ordered CdMnS₀.₅Se₁.₅ in P1 was studied in AK13, where its effective mass of electrons equals 0.40 m_0. Within PBEsol+DMFT, FeIr₈ in I4/mmm ((001) biaxial strain, ε = +3%) is found to have a largest paramagnetic-state d-shell local moment at long times of 1.375 μ_B, a maximum instantaneous local moment of a d shell of 2.268 μ_B and a mass enhancement m*/m of 1.480. Within BEEF-vdW, L10 VRh is found to have an E_form of -0.35 eV/atom. C₁₂H₁₀Cl₂HgN₂O₄ in P1̄ ((001) biaxial strain, ε = -1.5%) was studied in PET-OMat-S+D3(BJ) (machine-learned potential), where its V/N equals 11.1 Å³/atom. As measured, unstrained C12H10Cl2HgN2O4 (P-1) has a volume of 11.63 Å³/atom (298 K, diffraction). Y₂Li₂In in P4/mbm was studied in r2SCAN-L (remark: doubtful), where its near-Fermi-level density of states (DOS, window half-width ≈ 0.2 eV) equals 1.020 states/eV per atom. Within MS2, SbGaS₂Se in Cm is found to have a calculated band gap of 1.11 eV. Within r2SCAN, Zr4Ta4SiGe3 in Pm is found to have a near-Fermi-level density of states (DOS, window half-width ≈ 0.4 eV) of 0.501 states/eV per atom, a polycrystalline shear modulus in the Voigt-Reuss-Hill approximation of 95.77 GPa, a Young's modulus E in the Hill approximation of 240.9 GPa, a ν (Hill average) of 0.258, a polycrystalline longitudinal elastic wave velocity vl of 5.396 km s⁻¹ and a speed of sound (shear waves, polycrystal) of 3.084 km s⁻¹. NiGe2 in I4/mmm was studied in r2SCAN, where its ρ_calc equals 7.641 g/cc, its mean nearest-neighbour (NN) spacing equals 2.529 Å, its cell parameter a equals 3.407 Å, its lattice constant c equals 7.638 Å and its shortest Ni–X distance (X any atom) equals 2.563 Å. Within PBEsol, ScAg₂BiS₄ in P2/m is found to have a frequency of the lowest Γ-point optical mode (negative values denote imaginary frequencies) of 20.86 cm^-1, an onset energy of strong light absorption (abs. coeff. 10/μm) of 1.657 eV, a spectral reflectance at 589 nm of 49.01 %, a refractive index n (λ = 589 nm) of 4.862, a k (589 nm) of 1.945 and a refractive index n (λ = 193 nm) of 1.480. YSc₄GaN₆ in P3m1 was studied in MACE-MPA-0 (machine-learned potential), where its single-crystal elastic constant C44 equals 110.5 GPa, its ν (Hill average) equals 0.229, its polycrystalline longitudinal elastic wave velocity vl equals 8.299 km s⁻¹, its speed of sound (shear waves, polycrystal) equals 4.918 km s⁻¹ and its elastic Debye temperature θD equals 714.4 K. Within RPA@PBEsol, RuCrCoGa in F4̄3m (remark: doubtful: it includes the strain energy of another functional's geometry) is found to have an E_form of -0.17 eV/atom. Within HSE06+D3, AgH₄WNSe₄ in I4̄ (using the AgH₄WNS₄ cell parameters) is found to have an onset energy of strong light absorption (abs. coeff. 10/μm) of 2.186 eV, a spectral reflectance at 589 nm of 32.49 %, a refractive index n (λ = 589 nm) of 3.641, a k (589 nm) of 0.187, a refractive index n (λ = 193 nm) of 1.812 and a k (193 nm) of 1.300. Pt4S3SeTe4 in P3m1 was studied in r2SCAN+rVV10, where its calculated band gap equals 0.00 eV. IrCu6 in R-3m was studied in MACE-MPA-0 (machine-learned potential), where its V/N equals 12.5 Å³/atom. C₃H₆MoN₂O₆ in P2₁/m was studied in rVV10, where its V/N equals 10.6 Å³/atom. In the lab, it shows a volume of 10.82 Å³/atom (173 K, diffraction). CaIn2SiO6 in Cc (-3.6% biaxial strain in the (001) plane) was studied in EV93 (remark: doubtful), where its hole effective mass (harmonic mean over directions) equals 2.236 m_0. Within DD-PBE0, zircon-type LuVO4 in I41/amd (-0.5% uniaxial strain along [110]) is found to have a calculated min. direct gap of 4.929 eV. Experimentally, unstrained LuVO4 (I41/amd) has a band gap of 3.8 eV (single crystal). Within r2SCAN+D4, 87R-silicon carbide (+2.4% biaxial strain parallel to (0001), zero out-of-plane strain) (remark: doubtful: the result may have an error that comes from the set-up or the analysis) is found to have a hole effective mass (harmonic mean over directions) of 0.573 m_0. Measurements on SiC (6H, P63mc) find a hole mass of 1 m_e (p-type, Hall measurements). Within PBEsol, YNiGeSi in Cmcm is found to have an E_form of -0.89 eV/atom. Within LDA (VWN), TaMn₂P₂ in I4/mmm (using the ZrMn₂P₂ cell parameters) is found to have a near-Fermi-level density of states (DOS, window half-width ≈ 0.2 eV) of 0.982 states/eV per atom. B₄NPAs₂ in P4̄m2 was studied in TASK, where its effective mass of electrons equals 0.30 m_0. Within rVV10, C₄Cl₃CoO₄Pb in R3 is found to have an effective mass of electrons of 1.97 m_0. InSeCl₇ in P1 (at a pressure of 3 GPa) was studied in HSE06+D3, where its d_max from In to its first coordination shell equals 2.378 Å and its (V − V0)/V0 equals -17.89 %. Within AM05, Pd₁₂AuSn₃ in P4/mmm is found to have a near-Fermi-level density of states (DOS, window half-width ≈ 0.4 eV) of 0.750 states/eV per atom.